Computed values

With r2SCAN+rVV10, we obtain for Co2Al5 [P63/mmc] a cohesive energy per atom of 4.50 eV atom⁻¹. With HSE, we obtain for farringtonite Mg3(PO4)2 a formation enthalpy of -2.76 eV atom⁻¹. In experiments on it, the formation enthalpy is -3790 kJ/mol. With r2SCANh, we obtain for antifluorite Rb2S a mean atomic volume of 39.0 Å³/atom. When it is measured, the volume is 37.31 Å³/atom (diffraction). Calculations on Ba2SmInSe5 [Cmc2_1] with r2SCANh yield a unit-cell parameter a of 4.313 angstrom, a unit-cell parameter b of 19.105 angstrom and a cell length c of 13.439 angstrom. When Ba2SmInSe5 (Cmc21) is measured, a = 4.287, b = 18.805, c = 13.25 Å (153 K, diffraction, on the paper's own axes). With BLYP, we obtain for BaTe4O9 [C2/c] a static dielectric constant of 20.8. As measured, BaTe4O9 (monoclinic) has a static permittivity of 17.5 (ceramic, microwave). Calculations on AuIn2 [Fm-3m] with r2SCAN0 yield an elastic stiffness constant C33 of 101 GPa, an elastic stiffness constant C44 of 31.0 GPa and an elastic stiffness constant C66 of 31.0 GPa. With r²SCAN, we obtain for alpha-quartz-type GaAsO4 an elastic stiffness constant C33 of 99.3 GPa, an elastic stiffness constant C44 of 28.5 GPa and an elastic stiffness constant C66 of 16.4 GPa. Measurements on GaAsO4 (P3121) find a C33 of 103.5 GPa (single crystal, Brillouin spectroscopy), a C44 of 30.7 GPa (single crystal, Brillouin spectroscopy) and a C66 of 19.1 GPa (by Brillouin spectroscopy, on a single crystal). Calculations on NiTa2O6 [P42/mnm] with GGA-PBE yield a computed VBM–CBM gap of 1.47 eV. With HSEsol, we obtain for Nd3Ga3Ge2O10S3 [P-62c] a unit-cell parameter a of 9.966 angstrom and a cell length c of 7.299 angstrom. Experiment gives it a = 10.016, c = 7.337 Å (hexagonal, single crystal). Calculations on half-Heusler YPtSb (geometry optimized with r2SCAN) with r2SCAN0 yield a computed direct gap E_g^dir of 1.51 eV. In the lab, it shows a band gap of 0.16 eV (high-temperature resistivity). Calculations on NiB [Cmcm] with optB86b-vdW yield a unit-cell parameter a of 2.938 angstrom, a unit-cell parameter b of 7.340 angstrom and a cell length c of 2.976 angstrom. Experiment gives it a = 2.93 Å (oC8, on the paper's own axes). With GGA-PBE, we obtain for C14 GdRu2 a unit-cell parameter a of 5.280 angstrom and a cell length c of 8.984 angstrom. Measurements on it find a = 5.271, c = 8.904 Å (MgZn2 type). With SCAN, we obtain for orthorhombic As2O5 a formation enthalpy of -1.21 eV atom⁻¹. Experimentally, it has a formation enthalpy of -221.1 kcal/mol (298 K). With AM05, we obtain for LaRh [Cmcm] a mean atomic volume of 22.6 Å³/atom. Calculations on CsCl-type CsI [Pm-3m] (geometry optimized at the r²SCAN+rVV10 level) with r²SCAN (remark: of the electrons alone, at long wavelengths) yield a refractive index n of 1.79 and a birefringence of 0.000. Experiment gives it a refractive index of 1.84 (at 420 nm, Na-activated scintillator). With revTPSS, we obtain for Pd2ZrGa [Fm-3m] a mean atomic volume of 16.2 Å³/atom. With G0W0 from r2SCAN, we obtain for tetragonal PtS (geometry optimized with r2SCAN) a computed direct gap E_g^dir of 1.54 eV. In experiments on PtS (P42/mmc), the band gap is 0.64 eV (thermal gap). With MS2, we obtain for Ca4LaO(BO3)3 [Cm] a mean atomic volume of 12.9 Å³/atom. As measured, it has a volume of 13.01 Å³/atom (diffraction). With r2SCANh, we obtain for Pb3Bi2S6 [Cmcm] (remark: it relaxed far from the starting structure) a computed VBM–CBM gap of 1.37 eV. Calculations on magnesite (MgCO3) with MS2 yield a formation enthalpy of -2.08 eV atom⁻¹. Measurements on it find a formation enthalpy of -1095.8 kJ/mol (298 K). With r2SCAN0, we obtain for UO [Fm-3m] a mean atomic volume of 14.7 Å³/atom. Experimentally, it has a volume of 14.89 Å³/atom (diffraction). Calculations on CaFeSi2O6 [C2/c] with optB88-vdW yield an incompressibility of 122 GPa. As measured, it has a bulk modulus of 117 GPa (monoclinic clinopyroxene, single crystal, 300 K, single-crystal XRD in diamond anvil cell). With r2SCAN+rVV10, we obtain for K4Nb2S11 [Pca2_1] a formation enthalpy of -1.08 eV atom⁻¹. Calculations on δ-HfN with GGA-PBE yield an elastic stiffness constant C33 of 572 GPa, an elastic stiffness constant C44 of 114 GPa and an elastic stiffness constant C66 of 114 GPa. Measurements on it find a C44 of 150 GPa (295 K, neutron scattering). Calculations on PbVO2(SeO3)F [Pbca] (geometry optimized with r2SCAN) with DD-r2SCANH with spin-orbit coupling yield a computed direct gap E_g^dir of 4.88 eV. With G0W0 from r2SCAN, we obtain for Tm2CdS4 [Fd-3m] (on the r2SCAN structure) (remark: 4f levels left out) a computed direct gap E_g^dir of 2.80 eV. When it is measured, the band gap is 2.4 eV (spinel). Calculations on Gd4GaSbS9 [Aea2] with HSE yield a formation enthalpy of -1.71 eV atom⁻¹. With HISS, we obtain for CsSbS2 [P21/c] (on the r2SCAN+rVV10 structure) a computed VBM–CBM gap of 2.99 eV. Calculations on Ruddlesden-Popper Ba2ZrS4 with BEEF-vdW yield a unit-cell parameter a of 5.003 angstrom and a cell length c of 15.915 angstrom. Experimentally, it has a = 4.854, c = 15.911 Å (single crystal, 100 K, single-crystal X-ray diffraction). Calculations on ferroelectric LiNbO3 [R3c] with vdW-DF2 yield a unit-cell parameter a of 5.236 angstrom and a cell length c of 14.222 angstrom. Experimentally, it has a = 5.15, c = 13.863 Å (ferroelectric, single crystal, hexagonal axes). With PET-OMat (a learned potential that was trained on PBE), at its own relaxed structure and not DFT's, we obtain for MnP-type PtSi a formation enthalpy of -0.67 eV atom⁻¹. Experiment gives PtSi (Pnma) a formation enthalpy of -120 kJ/mol (298.15 K). With HSE06, corrected for spin-orbit coupling, we obtain for Ag2VI3O11 [Pbca] a computed VBM–CBM gap of 2.67 eV.